NbCoB$_{2}$ (No. 62) / PBE / magnetic moment: 0.00 μ_B/atom
NdScO$_{3}$ (No. 63) / r2SCAN (remark: 4f levels left out) / theoretical energy gap: 2.44 eV [lab value: NdScO3 (Pnma): band gap 5.52 eV (film, ellipsometry)]
Cu$_{3}$NbSe$_{4}$ (No. 121) / HSE06 / formation enthalpy: -0.49 eV per atom
SmMnO3 (Pnma) / r2SCAN+U / volume: 11.8 Å^3/atom [lab value: volume 11.78 Å³/atom (diffraction)]
Mn$_{3}$Be$_{2}$Al (No. 164) / r2SCAN / largest local moment: 2.97 μ_B / saturation magnetisation μ_0M_s: 0.00 T / magnitude of the spin polarization at the Fermi level: 0.0 % / lowest energy among non-FM spin configurations, referenced to FM: -4 meV per magnetic atom
perovskite-type CdVO$_{3}$ / r2SCAN / volume: 10.6 Å^3/atom
Lu$_{2}$HfO$_{4}$F$_{2}$ (No. 164) / HSE06 / theoretical direct gap E$_{g}$^dir: 6.40 eV / D$_{calc}$: 9.75 g/cm^3 / energy relative to competing phases: 65 meV atom⁻¹
NiCo$_{2}$O$_{6}$ (No. 162) / r2SCAN / largest local moment: 0.84 μ_B / saturation magnetisation μ_0M_s: 0.00 T / lowest energy among non-FM spin configurations, referenced to FM: -47 meV per magnetic atom